DFT results

Formula	Symmetry	Case	Theory	Remark	Result	observed
IrCoGe2	P4/mmm, no. 123	-	DFT-LDA	-	net magnetic moment μ 0.05 μB/atom	-
YHf4Ru5	P4/mmm, no. 123	(101) surface, 12.7 Å slab	N12	-	DOS near EF (about ±0.2 eV) 0.367 states/eV per atom	-
Sr3AsBi	Pmmn, no. 59	-	DFT (PBEsol)	-	atomic volume 35.2 Å3/atom	-
SrInGeH	P3m1, no. 156	-	r2SCAN meta-GGA	-	lattice parameter along the a axis 4.435 Å; c-axis length 5.153 Å; density 5.222 g/cm³; avg. NN distance rNN 2.282 Å; average distance from Ge to its 3 nearest neighbors 2.656 Å	-
Co12HfTiSi8	P-6m2	-	r2SCAN meta-GGA	-	calculated bandgap energy 0.00 eV	-
TiRuSi	Pnma	As substituting for Si, 1 in 8	optB88-vdW	-	DOS near EF (about ±0.4 eV) 0.598 states/eV per atom	-
Bi3SeS3	P2_1/m, no. 11	(010) surface, 5.7 Å slab	DFT (PBEsol)	-	DOS near EF (about ±0.2 eV) 0.341 states/eV per atom	-
U2Ni2In	P4/mbm, no. 127	(100) surface, 3.7 Å slab	r2SCAN meta-GGA	doubtful	work function φ 2.54 eV	-
Cu2HgIn2S5	P1	-	DFT-LDA	-	calculated E_gap (HOMO-LUMO) 0.000 eV	-
Zr5Te6	P-3m1, no. 164	P substitutional on Te (P(Te)) (site 3 of 3), 1/18 substitution	DFT-LDA	-	DOS near EF (about ±0.4 eV) 0.624 states/eV per atom	-
CoNi5	Amm2, no. 38	-	DFT (PBEsol)	-	DOS near EF (about ±0.4 eV) 1.419 states/eV per atom; spin polarization near the Fermi level -72.51 %; highest spin moment of any atom 1.798 Bohr magnetons	-
wurtzite-stannite Ag2ZnGeS4	-	-	PET-OMAD-S (machine-learned potential)	without LO-TO splitting	top zone-centre optical mode 381 cm^-1	-
Cd2SnGeAs4	I-4	neutral Cd vacancy (site 2 of 2), 32-atom cell, from the pure elements	HSE06 hybrid DFT	doubtful: it includes the strain energy of another functional's geometry	formation energy E_f 2.85 eV	-
Zr3Mn3Ge2Si	P-62m, no. 189	(10-10) surface, 22.7 Å slab	HSEsol	-	DOS near EF (about ±0.2 eV) 0.269 states/eV per atom; spin polarization near the Fermi level -3.59 %; highest spin moment of any atom 3.782 Bohr magnetons	-
wurtzite cadmium monoxide	-	(11-20) surface, 5.4 Å slab	r2SCAN meta-GGA	-	ionization energy 5.95 eV	-
Au3Cu	Pm-3m	-	rev-vdW-DF2	-	DOS near EF (about ±0.4 eV) 0.300 states/eV per atom	-
Cs5CuO2Te	P4/mmm, no. 123	Hg substitutional on Cu (Hg(Cu)), 1/4 substitution	HSE06 hybrid DFT	doubtful: it includes the strain energy of another functional's geometry	energy of substitution 1.56 eV	-
MgZnSiO4	Pmc21	Ag substituting for Mg, 1 in 4	DD-r2SCANH	doubtful	calculated widest band gap in the vicinity of the Fermi level 3.197 eV	-
Cs2Rb2HgBi2	R-3m, no. 166	(11-20) surface, 9.5 Å slab	HSE06 hybrid DFT	-	E_vac − E_CBM 2.33 eV	-
Rb2CdF4	I4/mmm, no. 139	(001) surface, 20.7 Å slab	r2SCAN+rVV10	-	E_vac − E_CBM 1.44 eV	-
Sr3Al2SnO9	P-3m1, no. 164	neutral Al vacancy (V(Al)), 45 atoms per supercell	r2SCAN meta-GGA	-	average outward movement of the atoms coordinating the defect site 0.165 Å; displacement d_max of the most displaced host atom 0.245 Å	-
HfPtPd2	Cmcm	neutral Pt-on-Hf antisite, 32-atom cell	MGGAC	-	DOS near EF (about ±0.4 eV) 0.367 states/eV per atom	-
La6Co2N	C2/m	-	DFT (PBEsol)	-	bulk modulus B 27 GPa	-
Cu2NiSnO4	P2/m, no. 10	neutral native O interstitial (O(i)), 32-atom supercell, elemental reference states	DFT (PBEsol)	-	formation energy E_f -0.46 eV	-
V5Ga3	I-4m2	(100) surface, 7.3 Å film	r2SCAN+SOC	-	DOS near EF (about ±0.2 eV) 0.806 states/eV per atom	-
MnAu2	Pnma	-	DFT (PBEsol)	-	DOS near EF (about ±0.4 eV) 0.543 states/eV per atom; highest spin moment of any atom 3.939 Bohr magnetons	MnAu2 (I4/mmm): ordered moment = 3.5 μB (for Mn)
TiCu3Zn4	P4/mmm, no. 123	-	BEEF-vdW	-	DOS near EF (about ±0.4 eV) 0.498 states/eV per atom	-
2H-barium nickel trioxide	P6_3/mmc, no. 194	Ge substitutional on Ni (Ge(Ni)), 1/6 substitution	r2SCAN+rVV10	-	calculated widest band gap in the vicinity of the Fermi level 1.779 eV; calculated E_gap (HOMO-LUMO) 1.779 eV	-
LaAuZn2Ge	I4mm, no. 107	-	HSE06 hybrid DFT	-	DOS near EF (about ±0.4 eV) 0.316 states/eV per atom	-
GaAl2B2N5	Imm2, no. 44	-	DFT-LDA	-	electron effective mass 0.42 m₀	-
PbCO2Cl	C2/m, no. 12	P substitutional on C (P(C)), 1/8 substitution	DD-r2SCANH	-	total spin magnetic moment of the cell 1 Bohr magnetons	-
ordered Hf1.5Zr0.5N	C2/m, no. 12	O substitutional on N (O(N)) (next to 4 Hf and 2 Zr), 1/12 substitution	HSE06 hybrid DFT	-	DOS near EF (about ±0.4 eV) 0.483 states/eV per atom	-